With r2SCAN, we obtain for a (0001)-oriented hexagonal CsTi2TaS6 surface (P63/mcm) a workfunction of 1.52 eV.
With r2SCAN, we obtain for a (112)-oriented monoclinic Pt2Zn surface (P2/m) a workfunction of 5.21 eV.
With PBEsol, we obtain for a (111)-oriented orthorhombic CaSn surface (Cmcm) a workfunction of 3.69 eV.
Calculations on a (010)-oriented orthorhombic LaReBeB3 surface (Cmmm) with r2SCAN yield a workfunction of 2.27 eV.
With PBEsol, we obtain for a (110)-oriented cubic Mg13Cd4Al12 surface (I-43m) a workfunction of 3.83 eV.
Calculations on a (201)-oriented orthorhombic ZrFe4Si2 surface (Pnnm) with r2SCAN yield a workfunction of 4.26 eV.
With r2SCAN, we obtain for a (111)-oriented cubic CaPb3 surface (Pm-3m) a workfunction of 3.58 eV.
With RPBE, we obtain for a (010)-oriented monoclinic NiIn3 surface (Cm) (nonmagnetic calculation) a workfunction of 3.98 eV.
With r2SCAN, we obtain for a (001)-oriented tetragonal ScB4 surface (P4/mbm) a workfunction of 3.81 eV.
With r2SCAN, we obtain for a (11-20)-oriented rhombohedral Ti4Fe3Co surface (R-3m) a workfunction of 4.54 eV.
Calculations on a (-311)-oriented triclinic Ti4N5 surface (P-1) with r2SCAN yield a workfunction of 3.81 eV.
With r2SCAN, we obtain for a (201)-oriented monoclinic Hf26N35 surface (C2/m) a workfunction of 5.84 eV.
With r2SCAN, we obtain for the (113) surface of Ta2Ir8Si (P4/mmm) a workfunction of 5.24 eV.
Calculations on a (10-4)-oriented monoclinic Sc6Ir2O surface (P21/c) with r2SCAN yield a workfunction of 3.38 eV.
Calculations on a (0001)-oriented trigonal Ni3Ga2Al surface (P-3m1) (nonmagnetic calculation) with r2SCAN yield a workfunction of 4.63 eV.
With r²SCAN+rVV10, we obtain for the (010) surface of BaPtSe2 (Cmcm) a workfunction of 2.96 eV.
Calculations on the (110) surface of AcAl2 (I41/amd) with r2SCAN yield a workfunction of 3.42 eV.
Calculations on the (211) surface of LaB3N (I4/mmm) with r2SCAN yield a workfunction of 3.81 eV.
Calculations on a (130)-oriented orthorhombic RhIrO4 surface (Cmmm) with r2SCAN yield a workfunction of 5.98 eV.
Calculations on a (310)-oriented cubic copper(I) phosphide surface (I-43d) with r2SCAN yield a workfunction of 4.68 eV. In experiments on Cu3P (P63cm), the work function is 5.2 eV (photoelectron yield spectroscopy).
Calculations on a (001)-oriented orthorhombic SmPd2Pb surface (Pmma) with PBEsol yield a workfunction of 3.85 eV.
Calculations on the (131) surface of HfAlSi (Cmcm) with r2SCAN yield a workfunction of 4.02 eV.
Calculations on a (110)-oriented orthorhombic MnSn2O5 surface (Cmcm) with r2SCAN yield a workfunction of 4.68 eV.
Calculations on a (010)-oriented orthorhombic Sc2ZrGe3 surface (Pnma) with r2SCAN yield a workfunction of 3.59 eV.